Computed values

## tetragonal Hf3TaCN3 (P4/mmm)
HISS results
theoretical bandgap energy: 0.00 eV

## rhombohedral GeBiTe3 (R-3)
HSE06+D3(BJ) results
theoretical lowest direct band-gap energy E_dir: 0.645 eV

## delafossite AgGaO2 (R-3m)
r2SCAN meta-GGA results
cell length a: 2.991 Å
c-axis length: 18.63 Å
theoretical density: 7.232 g/cm^3
mean distance to the closest neighbouring atom: 2.024 Å
shortest center-to-vertex distance in the Ga coordination polyhedron: 1.998 Å
longest Ga bond length in the first coordination shell: 1.998 Å
expt.: a = 2.989, c = 18.534 Å (3-layer polytype, powder)

## triclinic In4AlGaAs4Sb2 (P1)
r2SCAN meta-GGA results
cell length a: 7.479 Å
b: 7.480 Å
c-axis length: 7.480 Å
theoretical density: 5.336 g/cm^3
mean distance to the closest neighbouring atom: 2.565 Å

## tetragonal BaCoPtP2 (I-4m2)
DFT (PBEsol) results
total magnetic moment per atom: 0.18 μ_B/atom

## orthorhombic Ca3In2Ga (Cmmm)
rev-vdW-DF2 results
electronic DOS in a window of about ±0.2 eV centered on the Fermi energy: 0.449 states/eV per atom

## tetragonal ScZn2Sb (I4/mmm)
PET-MAD-S 1.6 (machine-learned potential) results
mean atomic volume: 19.4 Å³/atom

## tetragonal GaAsS4 (I-4)
DFT (PBEsol) results
theoretical bandgap energy: 1.51 eV